Formula, Symmetry, Case, expt., Theory, Calculated smallest direct gap [eV]
InScO3, P3m1, "+2.4% biaxial strain in the (11-20) plane, other dimensions held", -, HSE06, 3.330
hexagonal boron nitride, "P-6m2, hexagonal", -, "BN (hexagonal (h-BN), P63/mmc): smallest direct gap = 6.4 eV (film, 300 K, photocurrent spectroscopy)", HSE06, 5.800
tetragonal Na2TaNbO6, "P4/m, tetragonal", "(001) biaxial strain, ε = +3%", -, HSE06@PBE, 3.758
hexagonal cadmium(II) selenide, -, +1.5% axial strain in the [0001] direction, "unstrained CdSe (α, P63mc): band gap = 1.74 eV (298 K)", LAK, 1.204
trigonal ScLuAl2O6, "P-3m1, trigonal", [0001]–[1-100] shear strain: +0.75%, -, PBE, 4.261
CaZrO3, P4mm, -, -, PBE, 3.841
β-tetrabromogermane, -, "(001) biaxial strain, ε = +4.5%", -, rev-vdW-DF2, 2.700
GaAlB2N4, Cm, "-3% biaxial strain in the (100) plane, other dimensions held", -, HSE06@PBE, 5.573